Calculated properties

| compound | space group | system | functional | remark | result | experiment |
|---|---|---|---|---|---|---|
| NbRh3 | Pm-3m | Ca substituting for Nb, 25% Ca | r²SCAN+SOC | - | density of states within about 0.4 eV of the Fermi level 0.787 states/eV per atom | - |
| Ba4SnPbBi5 | Pm | - | DFT-PBEsol | - | density of states within about 0.4 eV of the Fermi level 0.489 states/eV per atom; shear modulus (Hill average) 15.87 GPa; Young's modulus (Hill average) 41.36 GPa; highest zone-centre vibration of the computed cell 139.4 cm⁻¹; energy of mixing from Ba4Sn2Bi5 and Ba4Pb2Bi5 in the P2/m structure 0.561 meV/atom; Poisson's ratio (Hill average) 0.303 | - |
| Y2Ir3Ga | R-3m | neutral Ir_Y center, 48-atom host supercell | optB88-vdW | - | density of states within about 0.4 eV of the Fermi level 0.660 states/eV per atom | - |
| Hf2Cr3Mn | R-3m | - | r²SCAN+rVV10 | - | density of states within about 0.4 eV of the Fermi level 0.699 states/eV per atom | - |
| Ir3PtGa4 | P4/mmm | Zn_Ga center (14-fold site), 1 out of 16 | N12 | - | density of states within about 0.4 eV of the Fermi level 0.267 states/eV per atom | - |
| SnGe11Si4 | P1 | neutral Ge vacancy (site 7 of 11), 32-atom cell | DFT-PBEsol | - | density of states within about 0.4 eV of the Fermi level 0.177 states/eV per atom | - |
| CaLa2InO | P2/m | - | DFT (r2SCAN) | - | density of states within about 0.4 eV of the Fermi level 0.545 states/eV per atom | - |
| Y8C3NS4 | R-3m | - | rVV10 | - | density of states within about 0.4 eV of the Fermi level 0.153 states/eV per atom | - |
| HfZr3CN3 | P4mm | neutral Zr_Hf center, 32-atom host supercell | HISS | - | density of states within about 0.4 eV of the Fermi level 0.236 states/eV per atom | - |
| L12 CrPt3 | Pm-3m | - | HSEsol | doubtful: the cells may be in different spin or electronic states, so their differences needn't come from the stated change | density of states within about 0.4 eV of the Fermi level 0.811 states/eV per atom; spin polarisation near the Fermi level 51.83 %; largest spin moment on one atom 3.372 μB | ordered moment 2.88 μB (for Cr, polarized neutron diffraction) |
| Ti3Mn8Ga | P3m1 | Hf_Ti center (next to 12 Mn and 4 Ti), 1 out of 9 | DFT-PBEsol | - | density of states within about 0.4 eV of the Fermi level 1.125 states/eV per atom | - |
| Nb4AuZnC2 | P-6m2 | neutral C_Zn center, 32-atom host supercell | DFT-PBEsol | - | density of states within about 0.4 eV of the Fermi level 0.453 states/eV per atom | - |
| Ba2Ga3Sn | Pmm2 | - | DFT-PBEsol | - | density of states within about 0.4 eV of the Fermi level 0.504 states/eV per atom | - |
| KCr4O8 | I4/m | neutral Cr vacancy, 26-atom cell | SOGGA | - | density of states within about 0.4 eV of the Fermi level 0.338 states/eV per atom; spin polarisation near the Fermi level 97.26 %; net spin moment of the cell 12 μB; largest spin moment on one atom 2.054 μB | - |
| CaPd2P2 | P2/m | neutral Vac_Ca center, 30-atom host supercell | optB88-vdW | - | density of states within about 0.4 eV of the Fermi level 0.396 states/eV per atom | - |
| Ta5Mo3 | Pmm2 | W_Mo center (next to 2 Mo and 6 Ta), 1 out of 12 | TM | - | density of states within about 0.4 eV of the Fermi level 0.910 states/eV per atom | - |
| SnGe2Si5 | P3m1 | neutral Vac_Sn center (next to 3 Ge and 1 Si), 48-atom host supercell | SCAN | - | density of states within about 0.4 eV of the Fermi level 0.135 states/eV per atom | - |
| Al3N2As | P3m1 | - | DFT-PBEsol | - | density of states within about 0.4 eV of the Fermi level 0.171 states/eV per atom | - |
| Pd5Au2Zn2 | C2/m | neutral Vac_Pd center (next to 2 Au, 6 Pd and 4 Zn), 36-atom host supercell | DFT (r2SCAN) | - | density of states within about 0.4 eV of the Fermi level 0.437 states/eV per atom | - |
| Zr2Si | P31m | Ga_Si center (site 1 of 2), 1 out of 9 | DFT-PBEsol | - | density of states within about 0.4 eV of the Fermi level 0.874 states/eV per atom | - |
| Ni3Ti-type TiPd3 | - | Au_Ti center (site 2 of 2), 1 out of 12 | DFT (r2SCAN) | - | density of states within about 0.4 eV of the Fermi level 0.335 states/eV per atom | - |
| Co2B | I4/mcm | - | hybrid DFT (HSE06) | - | density of states within about 0.4 eV of the Fermi level 0.247 states/eV per atom; spin polarisation near the Fermi level -20.86 %; largest spin moment on one atom 1.665 μB | ordered moment 0.8 μB (tetragonal CuAl2-type, for Co) |
| PdCuZnAl | P4mm | neutral Vac_Zn center, 32-atom host supercell | HISS | - | density of states within about 0.4 eV of the Fermi level 0.223 states/eV per atom | - |
| Sc3Pd2 | R-3 | W_Sc center (10-fold site), 1 out of 18 | r²SCAN+SOC | - | density of states within about 0.4 eV of the Fermi level 0.961 states/eV per atom | - |
| Ag7AuSn | Imm2 | - | PBEsol+D3(BJ) | - | density of states within about 0.4 eV of the Fermi level 0.275 states/eV per atom | - |
| TaCoNiSi3 | R3m | As_Si center (next to 3 Co and 1 Ni), 1 out of 12 | hybrid DFT (HSE06) | - | density of states within about 0.4 eV of the Fermi level 0.267 states/eV per atom | - |
| NbMo3 | P4/mmm | neutral Vac_Mo center (next to 8 Mo), 32-atom host supercell | hybrid DFT (HSE06) | - | density of states within about 0.4 eV of the Fermi level 0.549 states/eV per atom | - |
| PtPd14Cu | Amm2 | neutral O interstitial, 48-atom cell | r²SCAN+rVV10 | - | density of states within about 0.4 eV of the Fermi level 1.500 states/eV per atom | - |
| VNi2Zn | P4/mmm | Cd_Zn center, 1 out of 8 | OFR2 | - | density of states within about 0.4 eV of the Fermi level 0.731 states/eV per atom | - |
| ZrMnGa5 | P4/mmm | Pb_Ga center (12-fold site), 1 out of 20 | DFT-PBEsol | - | density of states within about 0.4 eV of the Fermi level 0.560 states/eV per atom; spin polarisation near the Fermi level -23.09 %; largest spin moment on one atom 0.824 μB | - |
| Mo5Ge3C | P63/mcm | N_C center, 1 out of 4 | hybrid DFT (HSE06) | - | density of states within about 0.4 eV of the Fermi level 0.499 states/eV per atom | - |
| Ti3NTe | Cmcm | neutral H interstitial, 30-atom cell | r²SCAN+SOC | - | density of states within about 0.4 eV of the Fermi level 0.649 states/eV per atom | - |